{"formula": "Th", "sg": "No. 229", "xc": "r²SCAN", "V/N [Å³/atom]": 32.3, "lab value": "volume = 34.71 Å³/atom (diffraction)"}
{"formula": "HfZrO4", "sg": "P21/c", "xc": "MACE-MPA-0 (machine-learned potential)", "V/N [Å³/atom]": 13.0}
{"formula": "titanium tin selenide (TiSn3Se8)", "sg": "No. 12", "case": "+1% biaxial strain in the (100) plane", "xc": "PBE+D3(BJ)", "V/N [Å³/atom]": 24.5}
{"formula": "GeSi3O8", "sg": "C2/m", "xc": "PBE", "V/N [Å³/atom]": 8.5}
{"formula": "Li6CuAl", "sg": "P-6m2", "xc": "r²SCAN", "remark": "doubtful", "V/N [Å³/atom]": 16.2}
{"formula": "As2Te2O", "sg": "No. 160", "xc": "PBE+D4", "V/N [Å³/atom]": 21.3}
{"formula": "LaIrGe3", "sg": "I4mm", "case": "+1% biaxial strain in the (001) plane", "xc": "MACE-MPA-0 (machine-learned potential)", "V/N [Å³/atom]": 20.5}
{"formula": "SrMgHfTiO6", "sg": "No. 25", "xc": "SevenNet-0+D3(BJ) (machine-learned potential)", "V/N [Å³/atom]": 13.2}
{"formula": "SnF2", "sg": "Fm-3m", "xc": "PET-OMAD-S (machine-learned potential)", "V/N [Å³/atom]": 16.3, "lab value": "SnF2 (P212121): volume = 18.11 Å³/atom (diffraction)"}
{"formula": "NaCo2BiO4", "sg": "P4/nmm", "xc": "PBE+U", "V/N [Å³/atom]": 15.0}
{"formula": "SnSiGe2", "sg": "P3m1", "xc": "MACE-MPA-0 (machine-learned potential)", "V/N [Å³/atom]": 25.4}
{"formula": "indium gallium phosphide (InGaP2)", "sg": "No. 160", "xc": "CHGNet 0.3.0+D3(BJ) (machine-learned potential)", "V/N [Å³/atom]": 22.4}
{"formula": "AgCu2Sb", "sg": "F-43m", "case": "at 4 GPa", "xc": "LDA", "V/N [Å³/atom]": 15.1}
{"formula": "MgO2", "sg": "Pa-3", "xc": "PBE", "V/N [Å³/atom]": 9.8}
{"formula": "thallium indium antimonide (TlInSb2)", "sg": "No. 123", "xc": "LDA", "V/N [Å³/atom]": 27.4}
{"formula": "magnesium titanium oxide (MgTiO3)", "sg": "No. 12", "xc": "r²SCAN", "V/N [Å³/atom]": 10.4, "lab value": "MgTiO3 (R-3): volume = 10.26 Å³/atom (diffraction)"}
{"formula": "yttrium scandium indium nitride (YScInN3)", "sg": "No. 164", "xc": "PET-OMAD-S (machine-learned potential)", "V/N [Å³/atom]": 12.7}
{"formula": "ScSbSeTe2", "sg": "R3m", "case": "-3% biaxial strain in the (0001) plane", "xc": "LDA", "V/N [Å³/atom]": 26.6}
{"formula": "iron chromium oxide (Fe2CrO4)", "sg": "No. 74", "xc": "PBE+U", "V/N [Å³/atom]": 11.2}
{"formula": "ZrSi5N8", "sg": "No. 82", "case": "-0.8% uniaxial strain along [100]", "xc": "PET-OMAD-S (machine-learned potential)", "V/N [Å³/atom]": 10.5}
{"formula": "PtNi6 intermetallic", "sg": "No. 12", "case": "no spin", "xc": "PBEsol", "V/N [Å³/atom]": 11.1}
{"formula": "pyrite-type CdS2", "sg": "Pa-3", "case": "+2% uniaxial strain along [111]", "xc": "PET-OMat-S (machine-learned potential)", "V/N [Å³/atom]": 22.1}
{"formula": "HfWN2", "sg": "P-6", "case": "+1.5% biaxial strain in the (0001) plane", "xc": "r²SCAN", "V/N [Å³/atom]": 11.8}
{"formula": "MgHgSeTe", "sg": "No. 160", "case": "-4.5% uniaxial strain along [1-100]", "xc": "PBE", "V/N [Å³/atom]": 31.4}